{"compound": "BiRuZrLi", "space_group": "F-43m", "method": "DFT-HSE06", "computed minimum direct band gap [eV]": 1.601}
{"compound": "HfTlCsF6", "space_group": "P312", "method": "DFT-PBEsol", "E_f [eV atom⁻¹]": -3.15}
{"compound": "ZrHf3CN3", "space_group": "Pm-3m", "system": "+0.8% equibiaxial strain in (110)", "method": "PET-OMat-S (machine-learned potential)", "softest optical mode frequency at q = 0 (negative if unstable) [cm⁻¹]": 142.7}
{"compound": "HfNb2TaC4", "space_group": "P2/m", "method": "r2SCAN+SOC", "E_f [eV atom⁻¹]": -0.83}
{"compound": "CsK2Cl3", "space_group": "P-3m1", "method": "DFT-HSE06", "computed minimum direct band gap [eV]": 6.230}
{"compound": "Cu3Au", "space_group": "Pmmm", "method": "DFT-r2SCAN", "V/N [A^3/atom]": 13.1, "observed": "Cu3Au (Pm-3m): volume = 13.08 Å³/atom (diffraction)"}
{"compound": "RhTiAs", "space_group": "F-43m", "method": "DFT-HSE06", "computed E_gap [eV]": 1.66}
{"compound": "Al2InBP4", "space_group": "Amm2", "method": "DFT-r2SCAN", "computed minimum direct band gap [eV]": 0.810}